| compound | space group | system | theory | result | observed |
|---|---|---|---|---|---|
| Sc6MnAs2 | P-62m | - | DFT-r2SCAN | lattice constant a 7.285 Å; lattice constant c 3.890 Å; density 4.407 g/cm³; mean distance to the nearest neighbour 2.771 Å | - |
| monoclinic C2H4O2SSe | Pc, #7 | at 4.5 GPa | r2SCAN+D3(BJ) | lattice constant a 5.224 Å; lattice constant b 5.105 Å; lattice constant c 8.244 Å; density 2.919 g/cm³; mean distance to the nearest neighbour 1.279 Å; shortest distance from O to its first shell of neighbours 1.446 Å | C2H4O2SSe (Pc): a = 5.62, b = 5.429 Å (single crystal, 173 K, single-crystal X-ray diffraction, on the paper's own axes) |
| monoclinic Li2BaGeS3Se | Cm, #8 | - | DFT-HSE06 | lattice constant a 8.247 Å; lattice constant b 9.415 Å; lattice constant c 6.286 Å; density 3.557 g/cm³; mean distance to the nearest neighbour 2.420 Å; β of the conventional cell 130.2 ° | - |
| monoclinic Co4Pd3Ni2 | C2/m, #12 | - | DFT-PBEsol | lattice constant a 10.79 Å; lattice constant b 3.623 Å; lattice constant c 5.796 Å; density 10.37 g/cm³; mean distance to the nearest neighbour 2.445 Å; β of the conventional cell 108.1 ° | - |
| monoclinic TaNb2Ni2Al7 | Cm, #8 | at 8 GPa | DFT-r2SCAN | lattice constant a 13.32 Å; lattice constant b 5.313 Å; lattice constant c 4.844 Å; density 6.533 g/cm³; mean distance to the nearest neighbour 2.612 Å; shortest distance from Ta to its first shell of neighbours 2.661 Å | - |
| Ba2LaNbO6 | C2/m | +3% uniaxial strain along [010] | DFT-HSE06 | lattice constant a 10.45 Å; lattice constant b 6.257 Å; lattice constant c 6.066 Å; density 6.166 g/cm³; mean distance to the nearest neighbour 2.168 Å; shortest distance from Nb to its first shell of neighbours 1.988 Å | - |
| tetragonal Ag2AlBO4 | I-4, #82 | - | DFT-r2SCAN | lattice constant a 4.838 Å; lattice constant c 7.436 Å; density 6.059 g/cm³; mean distance to the nearest neighbour 1.752 Å | - |
| monoclinic YHfFe2CGe2 | Cm, #8 | at 2.5 GPa | DFT-r2SCAN | lattice constant a 10.34 Å; lattice constant b 3.798 Å; lattice constant c 6.571 Å; density 8.708 g/cm³; mean distance to the nearest neighbour 2.120 Å; shortest distance from Y to its first shell of neighbours 2.562 Å | - |